compound	symmetry	experiment	method	remark	result
orthorhombic-I zirconium dioxide	-	a = 10.086, b = 5.261, c = 5.091 Å (powder, time-of-flight neutron diffraction, on the paper's own axes); ZrO2 (phase not stated): density 5.68 g/cm³ (powder, 298 K)	DFT-r2SCAN	-	unit-cell parameter a 5.099 Å; unit cell dimension b 10.09 Å; c-axis lattice parameter 5.270 Å; density ρ 6.036 g/cm^3; average distance from each atom to its closest neighbor 2.086 Å
La4RuZn intermetallic	Cmmm	-	DFT-PBEsol	-	formation energy from the elements 0.00 eV atom⁻¹
Au3Al intermetallic	P4/mmm	-	DFT-r2SCAN	-	average DOS within approximately ±0.2 eV of the Fermi level 0.309 states/eV per atom; free-carrier plasma energy averaged over all directions 8.352 eV; ħω_p,ab 8.315 eV; unscreened plasma frequency along c 8.426 eV; bulk resistivity × MFP, directional mean 8.714 10⁻¹⁶ Ω m²; ab-plane ρ × λ 8.768 10⁻¹⁶ Ω m²
TiRhPtAl	I-4m2	-	DFT-PBEsol	without LO-TO splitting	maximum zone-center phonon frequency (no LO-TO splitting) 336 cm^-1